| compound | space group | system | theory | volume [Å³ per atom] | measured |
|---|---|---|---|---|---|
| Br6KRe | R-3 | - | PET-OMat-S (machine-learned potential) | 36 | - |
| Mg2STe | Pmc2_1 | - | WC | 27 | - |
| C12H14Cl4N4O2Pt | P-1 | under 3 GPa | rVV10 | 10 | C12H14Cl4N4O2Pt (P-1) at ambient pressure: volume = 11.25 Å³/atom (173 K, diffraction) |
| AlBNSb | P3m1 | under 2 GPa | r2SCAN+rVV10 | 14 | - |
| Mo3Te8W | Imm2 | (010) biaxial strain, ε = +1.5% | rev-vdW-DF2 | 26 | - |
| In5SbSe9 | P31m | - | SCAN+rVV10 | 26 | - |
| SiClF3 | Cmc21 | at 4 GPa | HSE06+D3 | 15 | - |
| CaMg2CdTe3Se | P1 | - | PET-OMat-S (machine-learned potential) | 29 | - |
| PtSe8Sn2V | P3m1 | - | r2SCAN+rVV10 | 24 | - |
| AuNi3SbSn2 | Cm | (001) biaxial strain, ε = +2% | PBEsol | 17 | - |
| F2HNa | R-3m | - | N12 | 12 | volume = 11.98 Å³/atom (diffraction) |
| PdTe | Fm-3m | (001) biaxial strain, ε = +0.5% | optB88-vdW | 23 | unstrained PdTe (P63/mmc): volume = 21.17 Å³/atom (diffraction) |
| Bi3Cd4Cs | P4/mmm | -1.2% [110] uniaxial strain | AM05 | 33 | - |
| Al4Co4NbTaTi2 | Cm | (001) biaxial strain, ε = +3% | PET-OMat-S (machine-learned potential) | 15 | - |
| CoNiP | P4/nmm | - | r2SCAN | 11 | - |
| NS3Sn | R-3 | -2.4% [11-20] uniaxial strain | rev-vdW-DF2 | 20 | - |